Simulation summary

formula & space group & system & method & magnetic moment per atom [Bohr magnetons per atom] & measured \\
\hline
AgCrSe2 & R3m & -0.5% biaxial strain in the (0001) plane & PBE+U & 0.75 & unstrained AgCrSe2 (hexagonal delafossite-type, polar R3m): saturation moment per atom 0.7 μB (single crystal, in a saturating field, pulsed-field magnetization) \\
tetragonal sodium cobalt bismuth oxide NaCoBiO4 & P4322 & - & PBE+U & 0.21 & - \\
LuFe2O4 & C2/m & +2% biaxial strain in the (001) plane & PBE & 0.00 & unstrained LuFe2O4 (charge-ordered layered rhombohedral-derived, R-3m): saturation moment per atom 0.4143 μB (magnetisation) \\
hexagonal cobalt manganese phosphide CoMnP & P-62m & - & PBEsol & 0.97 & CoMnP (Pnma): saturation moment per atom 1 μB (approximate) \\